- B20 RuSi, +1.5% uniaxial deformation along [111]: PET-OMat-S (machine-learned potential) elastic strain energy 2.905 meV/atom, σ_uniaxial (tensile > 0) 4.517 GPa
- tetragonal Fe2PdZn (space group P4/mmm): WC (remark: not the ground state) maximum site-projected spin moment 2.633 Bohr magnetons
- monoclinic Ba2LaNbO6 (space group C2/m): DFT (PBEsol) calculated band gap 3.13 eV
- monoclinic ordered In0.25Ga0.75N (space group Cm): HSE06@PBE calculated direct gap Eg,dir 2.171 eV [measured: In0.25Ga0.75N (alloy, wurtzite, P63mc): band gap 2.71 eV (film, spectroscopic ellipsometry)]
- ScSb3SeTe5 (space group Pm): PET-OMat-S+D3(BJ) (machine-learned potential) VRH shear modulus G 18.63 GPa, modulus of elasticity (Hill average) 47.28 GPa, isotropic Poisson ratio (VRH) 0.269
- simple cubic Sn: PBE+SOC N(E) within ~0.2 eV of EF 0.531 states/eV per atom, Fermi-surface average of vF 13.34 10⁵ m/s
- TiNbCo6 (space group P4/mmm), +1.5% biaxial strain in the (001) plane: PET-OMat-S (machine-learned potential) elastic strain energy 3.909 meV/atom, average in-plane normal stress (+ tensile, − compressive) 3.417 GPa
- hexagonal Al2InAs (space group P6_3/mmc), 2 GPa: DFT (r2SCAN) N(E) within ~0.2 eV of EF 0.402 states/eV per atom
- Sc2NbVAl4Sb4 (space group C222), -0.8% biaxial strain in the (010) plane: DFT (PBEsol) cell volume per atom 18.7 A^3/atom
- trigonal YGaAl4N6 (space group P3m1): SevenNet-0 (machine-learned potential) ΔHf -1.17 eV atom⁻¹
- L11 CoPt (space group R-3m), spins alternating (10-11) planes: DFT (PBE) N(E) within ~0.4 eV of EF 1.616 states/eV per atom, maximum site-projected spin moment 1.599 Bohr magnetons [measured: CoPt (P4/mmm): ordered moment 1.7 μB (for Co, on a powder)]
- rhombohedral ordered Ta0.25Nb0.75S2 (space group R3m): DFT (LDA) elastic modulus C44 13.15 GPa
- monoclinic YSc2InN4 (space group P2/m): PET-OMat-S (machine-learned potential) ΔHf -1.33 eV atom⁻¹
- tetragonal BaSnHf2O6 (space group P4/mmm): LAK electron band mass 0.68 m_e
- trigonal ordered MgBr1.5I0.5 (space group P3m1), 1 GPa: HSE06@PBE calculated band gap 4.01 eV
- monoclinic Fe2PtNi (space group P2/m): DFT (PBE) (remark: without LO-TO splitting) highest-frequency Γ mode without LO–TO splitting 264 cm-1